Q: What does r2SCAN meta-GGA give for tetragonal Ni6GaSi in P4/mmm (uniaxial [110] strain of +2%)?
A: The calculated electronic band gap is 0.00 eV.

Q: What does DFT-LDA give for orthorhombic ordered Zr0.75Ti0.25O2 in Amm2 (P = 4 GPa) (remark: doubtful)?
A: The orientationally averaged effective hole mass (harmonic average) is 1.641 m0.

Task: estimate the r2SCAN meta-GGA result for RuCoIr2Si8 in P2/m.
Answer: calculated electronic band gap 0.00 eV

Task: estimate the HSE06 hybrid DFT result for trigonal ScGaAl2O6 in P-3m1 (keeping the ScInAl2O6 lattice).
Answer: calculated electronic band gap 4.22 eV

Task: estimate the HSE06@PBE result for Zn6S5Se in P-4m2.
Answer: calculated electronic band gap 3.09 eV

Q: What does DFT-LDA give for TaNbN2 in P3m1?
A: The density of states within about 0.2 eV of the Fermi energy is 0.257 states/eV per atom and the Fermi-surface average of v_F is 3.211 10⁵ m/s.

Task: estimate the HSE06 hybrid DFT result for trigonal ordered Sc0.25In0.75N in P3m1 (-1.6% (0001) biaxial strain).
Answer: calculated electronic band gap 1.60 eV

Q: What does GGA-PBEsol give for trigonal ordered CdS0.5Te0.5 in P3m1 (+1.5% (0001) biaxial strain) (remark: without LO-TO splitting)?
A: The highest phonon wavenumber at q = 0 (without LO–TO splitting) is 256 cm^-1.

Task: estimate the r2SCAN meta-GGA result for monoclinic PdNi3Ge2Si2 in Pm (+1.5% (010) biaxial strain).
Answer: mean atomic volume 13.4 Å³/atom

Q: What does GFN1-xTB (tight binding) give for orthorhombic B4N3P in Imm2 (remark: without LO-TO splitting)?
A: The highest phonon wavenumber at q = 0 (without LO–TO splitting) is 1487 cm^-1.

Task: estimate the SevenNet-0 (machine-learned potential) result for cubic MgCdAl4O8 in F-43m (+3% biaxial (001) strain at constant perpendicular cell length).
Answer: E_strain 20.31 meV/atom and average of the two in-plane principal stresses (tension taken as positive) 9.960 GPa

Task: estimate the GGA-PBE result for orthorhombic DyMn2CoSi2 in Cmmm.
Answer: mean atomic volume 14.6 Å³/atom

Q: What does MACE-MPA-0 (machine-learned potential) give for cubic Mg4VN4 in P-43m (-1.2% (001) biaxial strain)?
A: The mean atomic volume is 12.1 Å³/atom.

Q: What does AM05 give for hexagonal ZrN (zirconium(III) nitride) in P63/mmc?
A: The density of states within about 0.2 eV of the Fermi energy is 0.256 states/eV per atom.

Q: What does rVV10 give for rhombohedral ReSSe in R3m?
A: The E_form is -0.19 eV atom⁻¹.

Task: estimate the MACE-MPA-0 (machine-learned potential) result for tetragonal Ba2ZrTiO6 in P4/mmm (initialized in the P4/mmm phase).
Answer: E_form -3.28 eV atom⁻¹

Task: estimate the GGA-PBEsol result for CoIr3Sn4 in R3.
Answer: density of states at the Fermi level 0.201 states/eV per atom

Task: estimate the EAM (force field) result for hexagonal close-packed elemental tantalum (remark: doubtful: it relaxed to a cell whose proportions differ from the given one's by over 8%).
Answer: mean atomic volume 17.7 Å³/atom
Experiment gives Ta (P-421m) a volume of 18.41 Å³/atom (diffraction).

Q: What does PET-OMAD-S (machine-learned potential) give for trigonal In4GaAlAs6 in P3m1 (+2.4% biaxial (0001) strain at constant perpendicular cell length)?
A: The E_strain is 12.17 meV/atom and the average of the two in-plane principal stresses (tension taken as positive) is 2.920 GPa.

Task: estimate the SCAN result for monoclinic GeSi2O6 in C2 (remark: doubtful).
Answer: orientationally averaged effective hole mass (harmonic average) 3.443 m0

Q: What does GFN1-xTB (tight binding) give for trigonal NbMoSSe3 in P3m1?
A: The mean atomic volume is 18.2 Å³/atom.

Task: estimate the GW (G0W0 from PBEsol) result for trigonal S (elemental sulfur) in P3121 (+2.25% (0001) biaxial strain).
Answer: calculated smallest direct gap 3.520 eV

Task: estimate the WC result for YGaN2 in R-3m (on the lattice of ScGaN2).
Answer: CBM effective mass 0.37 m0

Task: estimate the LAK result for rhombohedral PtAl3 in R-3m.
Answer: density of states within about 0.2 eV of the Fermi energy 0.249 states/eV per atom and Fermi-surface average of v_F 7.886 10⁵ m/s